Crystal & Symmetry & Case & Functional & Result & measured \\
\hline
InAlP2 & P-4m2 & on the lattice of GaAlP2 & HSE06@PBE & calculated band gap 2.05 eV & Al0.5In0.5P (alloy, F-43m): smallest direct gap = 2.69 eV (film, 5 K) \\
hafnium ruthenium titanium nitride (HfRuTi2N4) & P4mm & lattice parameters set to HfZrTi2N4 values & GGA-PBEsol & electronic DOS in a window of about ±0.2 eV centered on the Fermi energy 0.565 states/eV per atom & - \\